First-principles data

At the DFT-PBEsol level, lead aluminum niobium oxide (Pb2AlNbO6) [P4/mmm, no. 123] (+2.4% (110) biaxial strain) shows a V/N of 13 Å³/atom. At the DFT-PBE level, AuLa2Ge3Si3 [Amm2, no. 38] (at a pressure of 2 GPa) shows a V/N of 22 Å³/atom. At the DFT-PBEsol level, ordered Cd0.5Zn0.5S [P6_3mc, no. 186] shows a calculated minimum direct energy gap of 1.283 eV. At the DFT-PBEsol level, CaZnBiF [P-6m2] (at 6 GPa) (remark: doubtful: the gap is so narrow that the bands may be crossed or inverted) shows a calculated minimum direct energy gap of 1.084 eV. Experiment gives MgTiO3 (geikielite, R-3) a band gap of 3.7 eV. At the mBJ level, magnesium titanium oxide (MgTiO3) [R-3c, no. 167] shows a calculated minimum direct energy gap of 3.461 eV. At the DFT-PBE level, AgF2H [R-3m] shows a lowest q = 0 optical phonon frequency ν_opt (minus sign if imaginary) of 101.3 cm-1, an average electronic part of the relative permittivity of 2.333 and a long-wavelength refractive index n∞ averaged over polarisation directions of 1.527. At the MACE-MPA-0 (machine-learned potential) level, intermetallic AgCuNiSn [R3m, no. 160] (at a pressure of 20 GPa) shows a V/N of 14 Å³/atom. According to DFT-PBEsol, ordered Cd0.2Hg0.4Zn0.4Te [Imm2, no. 44] (ε_[100] = +2.25%, uniaxial) has an E_strain of 2.274 meV/atom and an applied uniaxial stress (σ > 0 for tension) of 1.019 GPa. As measured, unstrained Cs2O (R-3m) has a volume of 33.10 Å³/atom (diffraction). At the DFT-r2SCAN level, anti-CdCl2-type Cs2O (-1.5% (0001) biaxial strain) shows a V/N of 34 Å³/atom. At the DFT-PBEsol level, intermetallic FeCo2 [R3m, no. 160] (+3% (10-10) biaxial strain) shows a net magnetization of 1.9 μB/atom. According to DFT-PBE, CaGa2Sb2 [R-3m] has a mean density of states in a window of roughly ±0.2 eV centred on EF of 0.072 states/eV per atom. At the WC level, titanium chromium ruthenium nitride (TiCrRu2N2) [P4mm, no. 99] shows a mean density of states in a window of roughly ±0.2 eV centred on EF of 1.232 states/eV per atom. In the lab, MoO2 (P21/c) shows a volume of 10.83 Å³/atom (diffraction). According to DFT-PBEsol, molybdenum oxide (MoO2) [Fd-3m, no. 227] has a V/N of 11 Å³/atom. At the DFT-r2SCAN level, ordered Ga0.5Al0.5Sb [C2/m, no. 12] (-2% (001) biaxial strain) shows a maximum distance from Sb to its first-shell neighbors of 3.375 angstrom and a relative change in the (001) interplanar spacing of 2.249 %. At the DFT-PBE level, TiV2NbO8 [Cmm2] (+3% shear strain between [001] and [100]) shows a calculated band gap of 0.0 eV. According to DFT-PBEsol, Y2Sc2BN5 [R3m] has a V/N of 11 Å³/atom.